At the r²SCAN level, an O atom (bonded to 1 In and 3 Zn; to 1 In and 2 Zn without the defect; 2.60 Å from the defect) at an O vacancy holding one H (charge -1; as H on metal; the missing O was bonded to 1 Ga and 2 Zn; nearest metals Ga at 1.5 Å, Zn at 1.7 Å, Zn at 1.8 Å, Zn at 2.7 Å and Ga at 3.3 Å) in a-InGaZnO (In:Ga:Zn = 1:3:6) (remark: not checked against measurements; a learned potential made the glass; metals trap two of the electrons, and in HSE06 such forms are almost never as stable as charge +1; without the cell's charged background, about 0.2 eV higher per unit of positive charge; with the core hole its sign may differ) shows an initial-state ΔBE(O 1s) vs. the O mean in the defect-free film of -0.01 eV and a defect-induced initial-state shift in the O 1s binding energy of the same atom of -0.22 eV.
At the rev-vdW-DF2 level, SiClF2 on the Si/Ti-terminated C54 TiSi2(131) surface (a < b < c setting) shows a closest F(ads)–Ti(surf) contact of 2.10 Å, a nearest-neighbour distance from adsorbate Si to surface Si of 2.46 Å, a closest Si(ads)–Ti(surf) contact of 2.79 Å, a closest Cl(ads)–Ti(surf) contact of 2.40 Å, a longest fluorine-silicon bond length in the adsorbate of 1.78 Å and an intramolecular Si–Cl bond length of the adsorbed species of 2.43 Å.
According to LDA, wurtzite GaN with 8.33% Ca and 4.17% Ta on the cation sublattice (fully relaxed, single Ga42Ca4Ta2N48 SQS) (remark: the same calculation in HSE06 missed its lab check) has a calculated band gap E_g (counting any defect levels) of 1.67 eV.
At the r2SCAN + SOC + Boltzmann transport with a constant mean free path level, Al2La2I (P6_3/mmc) (structure optimized with r2SCAN) (remark: the same calculation in r2SCAN missed its lab check; without dispersion, so weakly bound layers or chains may lie too far apart; the mean Hall coefficient's sign depends on the scattering that is assumed; so anisotropic that a polycrystal's value can lie far from the mean) shows an ordinary Hall coefficient R_0 at 295 K in a weak field parallel to a (negative for electron-like carriers) of 1.99 ×10⁻¹⁰ m³/C, a normal Hall coefficient at 295 K in a weak magnetic field parallel to c (negative for n-type conduction) of -3.38 ×10⁻¹⁰ m³/C and an ordinary Hall coefficient R_0 in the weak-field limit at 295 K, averaged over directions (negative for electron-like carriers) of 0.199 ×10⁻¹⁰ m³/C.
According to PBE0-D3(BJ)/SMD//B3LYP-D4, the aqueous cleavage of the Si-N bond of Si(NH2)3-NHSiH3 (a cluster model of silicon nitride) by two HF (3 further explicit waters, etchant at 1 mol/L, its parts already together, associative path) (remark: this method missed its lab check; in ωB97M-V/SMD it lies below a neighboring minimum, so is no barrier from that side) has a fourth transition-state free energy with respect to infinitely separated reactants (hydrogen transfer, 25 °C) of -62.1 kJ/mol.
According to harmonic transition-state theory on RPBE//rev-vdW-DF2, the reaction SiO* → O* + Si* on Ir(211) (remark: the saddle has no imaginary mode on a rigid slab) has a log10 of the forward rate constant in s⁻¹ at 200 °C of -1.1, a log10 of the forward rate constant in s⁻¹ at 300 °C of 1.4, a log10 of the forward rate constant in s⁻¹ at 400 °C of 3.1, a lg(k_rev/s⁻¹) at 300 °C, site-normalised, unit coverages of 1.1 and a log10 of the fraction of gas-phase collisions with the surface that lead to reaction at 300 °C of 0.0.
At the r²SCAN level, a-SiOₓ with x = 1.5 and one extra Sn atom (charge state +2, E_F at midgap, averaged over the lowest-energy site of each cell) (remark: not checked against measurements; the glass is a bond-switching model) shows a formation energy in the Sn-rich limit (bulk Sn reference) of 4.21 eV and a solution energy relative to a free Sn atom of 1.08 eV.
At the PBEsol ΔSCF on r2SCAN+rVV10 geometries level, a C atom (in C6H18HfN3; bonded to 3 H and N; one of 6 alike) of the adsorbed product of the step N-H* + Hf(NMe2)4 → N-Hf(NMe2)3* + HNMe2 on β-Si3N4(10-10) (4.5 NH2/nm², 4.5 NH/nm²) (adsorbed at an areal density of 0.76/nm²) (remark: not checked against measurements; the product may have lower forms) shows a C 1s core-level shift with respect to C bound to 3 H and N in gas-phase Hf(NMe2)4 of -1.54 eV.
According to r²SCAN, the H_i-Vac_In associate in bixbyite indium sesquioxide (Ia-3) (charge -2, C1 symmetry, atom: the defect's H, with 1 O as neighbours) has a largest eigenvalue of the on-site force-constant matrix (all other atoms held fixed) of 38.2 eV/Å², an intermediate principal value of the onsite force-constant tensor Φ_ii (all other atoms clamped) of 3.43 eV/Å², a smallest eigenvalue of the on-site force-constant matrix with all other atoms held fixed of 1.98 eV/Å² and a harmonic ZPE(H) − ZPE(D) of 86 meV.
At the RPBE//r2SCAN+rVV10 level, the reaction PH3(g) → PH2* + H* (dissociative adsorption) at the two atoms of one dimer (bare Ge and bare Ge) on clean, fully strained Si0.75Ge0.25(001)-2×1, lattice-matched in plane to Si (strain −1.0%) (periodic surface cell, 2.36 nm²) (remark: not checked against measurements; one random arrangement of the alloy; the adsorbed state is at another site) shows a binding energy before reaction (negative if bound) of -0.65 eV.
At the ωB97M-V//r2SCAN+rVV10 level, the reaction NH3(g) + CH3* → NH2* + CH4(g) (exchange with a surface group; the molecule's H atom bonds to the surface group's C atom, and the rest of the molecule stays on the surface) at a surface Ga atom on otherwise clean GaN(10-10), strained by −3.0% in its plane (a neighbouring N bears H, 1.24 nm² cell) (remark: not checked against measurements) shows a binding energy before reaction (negative if bound) of -1.74 eV, an overall reaction energy, from separated reactants to separated products of -0.73 eV, an E(adsorbed products) − E(separated reactants), before desorption of -1.03 eV and an energy of desorption of the gaseous product of 0.30 eV.
According to HSE, a Ru_Zn center in zinc(II) oxide (charge +1, spin 5/2, about C3v symmetry, nucleus: Zn with 4 O at 1.95 to 2.02 Å, 3.29 Å from the atom with the most spin, mean of 3 alike) (remark: the isotropic part lacks core polarization) has a ⁶⁷Zn HFC tensor eigenvalue of least magnitude of -0.08 MHz, an intermediate-magnitude principal value of the ⁶⁷Zn hyperfine tensor of 0.22 MHz and a ⁶⁷Zn principal hyperfine coupling constant (largest in magnitude) of 0.65 MHz.
At the LAK + Landauer transport level, chlorine as an impurity at the asymmetrical 52.2° (3 -4 0)//(2 -11 10) boundary (Σ = 75) in b.c.c. molybdenum (energetically lowest configuration sampled, 5.37 solute atoms per square nanometre) (remark: the same calculation in r2SCAN missed its lab check on pure metals' clean boundaries; the solute changed the boundary's structure; a lower structure may exist; may not be converged) shows a Δγ_GB (specific resistance change from the clean GB) of 0.57 fΩ m², an ASR (area-specific resistance) of 1.57 fΩ m², an average probability that an electron coming from the (3 -4 0) grain is reflected of 64.3 %, an average probability that an electron coming from the (2 -11 10) grain is reflected of 63.8 % and a Landauer G/A of 0.4084 ×10¹⁵ S/m².
According to r2SCAN ΔSCF, an O atom (neighbours Ga at 1.79 Å (which has 4 O), Ga at 1.81 Å (5 O); 2.86 Å from the defect) at an O vacancy holding one H (charge -1; as H on metal; the missing O was bonded to 3 Ga; nearest metals Ga at 1.5 Å, Ga at 1.7 Å, Ga at 2.1 Å, Ga at 3.2 Å and Ga at 3.4 Å) in amorphous gallium zinc oxide with an atomic Ga:Zn ratio of 5:1 (remark: not checked against measurements; a learned potential made the glass; metals trap two of the electrons, and in HSE06 such forms are almost never as stable as charge +1; without the cell's charged background, about 0.2 eV higher per unit of positive charge) has a ΔE_B(O 1s) with respect to the pristine-film O average of -1.07 eV.
At the GGA-PBEsol level, B2 RhSc (Pm-3m) shows an a-axis lattice constant of 3.186 Å. Experimentally, RhSc (Pm-3m) has a = 3.206 Å (experimental lattice constant quoted from earlier work).
At the PBEsol ΔSCF on r2SCAN+rVV10 geometries level, a surface Si atom (bonded to 3 Co and 2 Si, and to Cl and Mo of the adsorbate; 0.1 Å above the adsorbate-free surface's top heavy atom) beside reacted MoCl5 (split into Cl3Mo (on Co and Si), Cl (on Co and Si) and Cl (on Si)) on CoSi2(111) (bare, Si-Co-Si termination) (adsorbed at an areal density of 0.91/nm²) (remark: its lab check passed, but had no case like this; other products may be lower) shows a Si 2p3/2 core-electron binding energy (CEBE) from E_F on a scale anchored to one measured line of 99.83 eV and a Si 2p3/2 core-level shift with respect to the substrate line of 0.25 eV.